DFT results

LiV₇As₈ in C2/m, monoclinic by r²SCAN => volume 16.4 Å^3/atom
GaAlTiO₅ in P2/c, monoclinic, treated as non-magnetic by r2SCAN+U => volume 10.7 Å^3/atom
Y₄MnN₅ in C2/m, monoclinic by r²SCAN => volume 13.5 Å^3/atom
VPd2Cu in Pmmm by r²SCAN => volume 13.8 Å^3/atom
Ti₃O₅ in P2₁/c, monoclinic by r2SCAN+U => volume 10.9 Å^3/atom; vs measured: Ti3O5 (Cmcm): volume = 10.77 Å³/atom (diffraction)
ordered Cs₀.₇₅Li₀.₂₅Ge in Pnma, orthorhombic by HSE => volume 35.9 Å^3/atom
Mn₃OsIr₈B₄ in R3m, rhombohedral by r²SCAN => volume 12.4 Å^3/atom
Rb₂CuVO₄ in Pnma, orthorhombic by r²SCAN => volume 18.7 Å^3/atom
MnSeO₃ in Pnma, orthorhombic by r2SCAN+U => volume 12.4 Å^3/atom; vs measured: volume = 12.33 Å³/atom (diffraction)
Ti₂V₅Ga in Fm3̄m, cubic by r²SCAN => volume 14.8 Å^3/atom
Si₃S₄ in P6₂22, hexagonal by r2SCAN+rVV10 => volume 36.7 Å^3/atom
CaAg2F8 in P4/mcc by r²SCAN => volume 15.0 Å^3/atom
K₇Ti₇SbTe₁₃ in R3, rhombohedral by r²SCAN => volume 30.3 Å^3/atom
BaNi₃Se₄ in I4̄2m, tetragonal by r²SCAN => volume 22.4 Å^3/atom
NiMnS2 in P-3m1 by r2SCAN+rVV10 => volume 15.2 Å^3/atom
FeHgSn₂ in P3̄m1, trigonal by r²SCAN => volume 22.8 Å^3/atom